crystal	symmetry	system	method	remark	computed band gap [eV]	measured
BaSrMgWO6	F-43m, no. 216	under 5 GPa	HSE06 hybrid DFT	-	4.40	-
CaMgTl2Br6	R-3, no. 148	-	HSE06 hybrid DFT	-	4.65	-
Be2HgZnTe4	P3m1	-	PBEsol+U	-	0.74	-
ordered Mg0.25Hg0.75S	P3m1, no. 156	[1-100]–[0001] shear strain: +6.75%	r2SCAN+D3(BJ)	-	0.42	-
TlGeP	P3m1	-	HSE06 hybrid DFT	-	0.00	-
Rb2ZrCl2I4	C2/m, no. 12	under biaxial strain of +1% in the (001) plane	HSE06 hybrid DFT	-	2.96	-
LaCu2Zn3	P6/mmm	-	r2SCAN+SOC	-	0.00	-
YZnAsO	P4/nmm, no. 129	in the YZnPO lattice	M06-HF	-	6.21	unstrained YZnAsO (P4/nmm): band gap = 1.9 eV (optical)
InGaBAs3	Imm2, no. 44	-	DFT-LDA	doubtful: the gap is so narrow that the bands may be crossed or inverted	0.07	-
Nb2Pd	I4/mcm, no. 140	(001) plane strained biaxially by -2.4%, remaining dimensions unchanged	LDA (VWN)	-	0.00	-
Pt2PdGa	Fmmm, no. 69	-	HSE06 hybrid DFT	-	0.00	-
ordered Sc0.25Al0.75N	Pm, no. 6	under biaxial strain of +1% in the (100) plane	DFT-LDA	-	3.50	-
Cs2MoO2S2	C2/c, no. 15	-	DD-r2SCANH	-	4.77	-
ordered Sr0.25Ca0.75S	P4/mmm, no. 123	-	r2SCAN meta-GGA	-	2.83	-
Hf2Sn	I4/mcm, no. 140	in the Hf2Ge lattice	HSE12+SOC	-	0.00	-
LiBSe2	I-42d, no. 122	under 3 GPa	r2SCAN0	-	3.53	-
trirubidium phosphide	P6_3/mmc, no. 194	-	DFT-LDA	-	0.00	-
LaCuO	P4/nmm, no. 129	-	HISS	-	0.00	-
h-TiAl2	-	[100]–[001] shear strain: +4.5%	r2SCAN meta-GGA	-	0.00	-
ordered Cs0.5Rb0.5CdP	P4mm, no. 99	under biaxial strain of -0.8% in the (001) plane	r2SCAN+D4+SOC	-	0.88	-
MgLa2GeO6	R-3, no. 148	under 20 GPa	HSE06 hybrid DFT	-	5.97	-
hafnium(IV) selenide	Pnma, no. 62	-	HSE06 hybrid DFT	-	0.84	HfSe2 (P-3m1): band gap = 1.1 eV
ordered HgSe0.6Te0.4	R3m, no. 160	in the Cd5Se3Te2 lattice	HSEsol+SOC	-	0.00	-
tricalcium tungstate	C2/m, no. 12	under uniaxial strain of +3% in the [100] direction	r2SCAN meta-GGA	-	3.49	unstrained Ca3WO6 (P21/c): band gap = 3.6 eV (powder, diffuse reflectance)
ordered Na0.5Li0.5BeSb	P-3m1, no. 164	under uniaxial strain of +3.6% in the [11-20] direction	HSE06 hybrid DFT	-	1.18	-
MgGa2Se4	I-42m	-	r2SCAN meta-GGA	-	1.67	MgGa2Se4 (defect chalcopyrite-like, tetragonal, I-4): band gap = 2.96 eV (powder, 300 K, UV-Vis-NIR diffuse reflectance)
orthorhombic-I hafnium(IV) oxide	Pbca, no. 61	-	optB88-vdW	-	4.27	HfO2 (monoclinic, P21/c): band gap = 5.8 eV
Cs2SnSb2	Ibam, no. 72	-	LAK	-	0.96	-
wolframite-type ScTaO4	P2/c	-3% uniaxial strain along [010]	HSE06 hybrid DFT	-	5.77	-
Ca5B3O9F	Cm, no. 8	under uniaxial strain of +0.75% in the [010] direction	DFT-LDA	-	4.12	-
RbYSe2	R-3m	-	MS2	-	2.33	-
ordered Cd0.375Zn0.625S0.625Se0.375	P3m1, no. 156	in the Mg3Zn5S5Se3 lattice	HSE06 hybrid DFT	-	2.28	-